Calculated properties

compound; space group; case; measured; theory; result
ordered CdS0.75Se0.25; P-43m; -1% uniaxial strain along [110]; -; PBE; calculated smallest direct gap 0.840 eV
ordered W0.5Mo0.5Te2; P-6m2; at 2 GPa; -; rev-vdW-DF2; "lattice constant a 3.517 Å; lattice constant c 13.73 Å; density 8.924 g/cm³; mean distance to the nearest neighbour 2.730 Å; shortest distance from Mo to its first shell of neighbours 2.727 Å; longest distance from Mo to its first shell of neighbours 2.727 Å"
Th5Sb3; P63/mcm; -; -; PBEsol; volume 29 Å³ per atom
Ni; P6/mmm; -; Ni (Fm-3m): ordered moment 0.62 μB (for Ni, neutron scattering); PBE; "density of states within about 0.2 eV of the Fermi level 1.948 states/eV per atom; mean Fermi velocity 1.614 10⁵ m/s; spin polarisation near the Fermi level -78.53 %; largest spin moment on one atom 0.671 μB"